Calculated properties

r2SCAN meta-GGA run on Sc2Cd3SnO8 (Cm), +1% uniaxial strain along [001] finished: volume = 14.0 Å^3/atom
DFT (PBE) run on Sn1 Zn5 (R32, rhombohedral) finished: volume = 18.7 Å^3/atom
GFN1-xTB (tight binding) run on Ru7Co (P4/mmm), +0.8% uniaxial strain along [001] finished: volume = 13.6 Å^3/atom
PET-MAD-S 1.6 (machine-learned potential) run on alpha-RbAlF4 (P4/mbm) finished: volume = 13.7 Å^3/atom; vs experimental value: volume 13.75 Å³/atom (diffraction)
DFT (PBE) run on 6H-silicon carbide (P6_3mc, hexagonal), ε_biax = +1.5% in the (0001) plane finished: volume = 10.8 Å^3/atom; vs experimental value: unstrained SiC (6-layer polytype, P63mc): volume 10.36 Å³/atom (diffraction)
DFT (PBE) run on GeBi2Se2Te2 (I-4m2) finished: volume = 30.6 Å^3/atom
DFT (PBE) run on rhombohedral barium titanate, ε_biax = +3% in the (0001) plane finished: volume = 14.3 Å^3/atom; vs experimental value: unstrained BaTiO3 (R3m): volume 12.84 Å³/atom (diffraction)
DFT (PBEsol) run on TiGeSi (F222), -3% uniaxial strain along [100] finished: volume = 14.4 Å^3/atom